Simulation summary

Zr6Ti12O (space group R-3m, #166) | r²SCAN | mass density 5.37 g/cm3 | E_hull (compound itself excluded from the hull) 70 meV per atom | crystal binding energy relative to isolated atoms 5.16 eV atom⁻¹ | total DOS at the Fermi energy 0.88 per eV per atom
Zr6Co2N (space group P2_1/c, #14) | r²SCAN | mass density 6.95 g/cm3 | E_hull (compound itself excluded from the hull) 40 meV per atom | crystal binding energy relative to isolated atoms 5.93 eV atom⁻¹ | total DOS at the Fermi energy 0.74 per eV per atom
SmAg2Zn3 (space group P6/mmm, #191) | r²SCAN | r2SCAN plasma frequency 5.44 eV | r2SCAN resistivity of a square wire of width 8 nm at 300 K 29.9 μΩ-cm | Ziman resistivity ρe-ph at T = 77 K (r²SCAN) 4.69 μΩ-cm | Drude relaxation time at 300 K 7.44 fs | temperature coefficient of resistivity (TCR) due to electron-phonon scattering at 300 K, calculated with r2SCAN 0.344 % per K | ratio of the largest to the smallest principal resistivity calculated with r2SCAN 1.36
Ti5CuBi3 (space group P63/mcm) | r²SCAN | RMS Fermi velocity vF,rms 2.92 10⁵ m/s | ωp (E ∥ a) 2.14 eV | plasma frequency ωp along b 2.14 eV | c-axis plasma frequency 3.08 eV
PaSc2Fe(010) surface (space group Cmcm, #63), non-spin-polarized | r²SCAN | work function φ 3.52 eV
GdZrCo4B4 (space group P4/mmm, #123) | r²SCAN | shear modulus G 128 GPa | elastic modulus 313 GPa
K2AuBi (space group Cmcm), gap: G0W0 | MPB, on r2SCAN+rVV10 with the gap of G0W0@r2SCAN | short-wavelength limit of anomalous group-velocity dispersion in a waveguide 915 nm
Ba2CrO4 (space group P2_1/c, #14) | r2SCAN+U | bulk modulus 66 GPa
HgIn2S4 (space group Fd-3m, #227) | HSE | HSE06 minimum same-k energy spacing from the lowest conduction band to the next near the conduction band minimum (up to 5 eV) 0.82 eV
Ni2CuB (space group Cmcm, #63) | r²SCAN | bulk modulus 221 GPa
SrCo2(AsO4)2 (space group P-1) | r2SCAN+U | bulk modulus 73 GPa
zircon-type ScVO4 (space group I4_1/amd, #141) | r2SCANh | calculated band gap 3.93 eV [observed: optical gap 3.49 eV (77 K, lowest band of the luminescence excitation spectrum)]
inverse spinel FeGa2O4 (space group Imma, #74) | Boltzmann equation in the hybrid HSE06 | coherence (tunnelling) conductivity normalised to total κL at 300 K (HSE06 + BTE) 2.31 % | mean relative phonon linewidth at 300 K (BTE, HSE06) 1.60 %
CdNi2TeO6 (space group R3, #146), gap: HSE06, wavelength: 589, thickness: 500 | an independent-particle absorption spectrum (r2SCAN+U, shifted to HSE06's gap) | calculated absorption onset relative to the band gap 0.68 eV | refractive index at a wavelength of 589 nm 2.10 | birefringence at 589 nm 0.022
Ag2HgGeTe2Se2 (space group C2) | r2SCAN+rVV10 | net magnetization 0.00 μ_B/atom
tetragonal LaVO4 | r2SCAN+rVV10 | maximum M2 (longitudinal acoustic mode) 5.78 10⁻¹⁵ s³/kg | max. Brillouin FOM (n⁷p²/ρv) 307 10⁻⁹ m² s/kg | mean refractive index change per unit pressure 4.39 10⁻³ per GPa | largest stress-optical coefficient 50.52 per TPa
SnS (space group Cmc2_1, #36) | r2SCAN+rVV10 | bulk modulus 29 GPa [observed: SnS (gamma): bulk modulus 86 GPa]
Ba4Ti3O10(001) surface (space group I4/mmm, #139) | r²SCAN | E_vac − E_VBM 3.13 eV
HgZn2Se3 (space group Imm2, #44) | r2SCAN+rVV10 | volume per atom 24.4 A^3/atom
MoO3 (space group Pbcn, #60) | HSE | volume per atom 14.1 A^3/atom [observed: MoO3 (Pnma): volume 12.69 Å³/atom (diffraction)]
Ba4SnSb(112) surface (space group I4mm, #107) | r²SCAN | surface energy 0.41 J/m2
Fe3GaSi2 (space group P6/mmm, #191) | r²SCAN | heat of formation -0.21 eV atom⁻¹
Sc4Ag3Ga (space group P4/mmm, #123) | r²SCAN | mass density 6.07 g/cm3 | E_hull (compound itself excluded from the hull) 18 meV per atom | crystal binding energy relative to isolated atoms 3.81 eV atom⁻¹ | total DOS at the Fermi energy 0.69 per eV per atom
AlTaO4 (space group C2/m, #12), temperature: 300, mass of: Al, mass: 181.0 | Boltzmann equation in r2SCAN, with Al's mass set to 181 | off-diagonal share of the phonon thermal conductivity at 300 K from r2SCAN Boltzmann transport with one atomic species assigned a different mass 2.14 % | Γ_4ph/Γ_total of heat-carrying phonons at 300 K (r2SCAN, BTE, mass of one element changed) 3.6 % | phonon MFP at 50% κL accumulation at 300 K from the r2SCAN BTE with the atomic mass of one element modified 90.8 nm | κL along a at 300 K (BTE, r2SCAN, one element's mass modified) 11.45 W/m-K | phonon thermal conductivity along the b axis at T = 300 K from r²SCAN Boltzmann transport calculations with the mass of one atomic species modified 16.01 W/m-K | κph ∥ c (300 K, phonon BTE, DFT-r2SCAN, modified mass for one element) 12.71 W/m-K
Mg2ScSbO6 (space group R3, #146) | HSE | lattice thermal conductivity κa at 300 K (Boltzmann transport, HSE06 hybrid functional) 11.60 W/m-K | lattice thermal conductivity along the b axis at 300 K from the Boltzmann transport equation with HSE06 11.60 W/m-K | lattice thermal conductivity along the c axis at 300 K (BTE, HSE06) 11.43 W/m-K | κ-weighted median phonon MFP (HSE06, BTE, 300 K) 53.3 nm | average isotopically pure lattice thermal conductivity at 300 K (BTE, HSE06) 11.64 W/m-K | 4-phonon scattering normalised by total scattering for heat-transporting modes at 300 K (phonon Boltzmann equation, HSE06 hybrid DFT) 3.0 %
ScHf3(221) surface (space group Cmcm, #63) | r²SCAN | surface energy 1.84 J/m2
ScZr4Te8(001) surface (space group C2/m, #12) | r²SCAN | surface energy 0.39 J/m2
Sc2Ni2Zn (space group Immm) | r2SCAN, with independent particles | k (film, λ = 193 nm) 1.70 | film n at 193 nm 1.00
RbLaS4 (space group P4/nbm), temperature: 900, bands: hse06, carriers: holes, doping: 19 | phonons at Γ and the response to a field (r2SCAN) | zero-frequency dielectric constant ε(0) given to AMSET 9.1 | effective polar optical phonon energy ħω_po 23 meV
Y2Sn3Sb (space group Amm2, #38) | r2SCAN+rVV10 | mass density 6.98 g/cm3 | E_hull (compound itself excluded from the hull) 63 meV per atom | crystal binding energy relative to isolated atoms 4.40 eV atom⁻¹ | total DOS at the Fermi energy 0.36 per eV per atom
ordered Mg0.75Cd0.25O (space group Pmn2_1, #31) | HSE | calculated band gap 3.74 eV
Tl2CdSnTe4(110) surface (space group I-42m, #121) | r²SCAN | surface energy 0.16 J/m2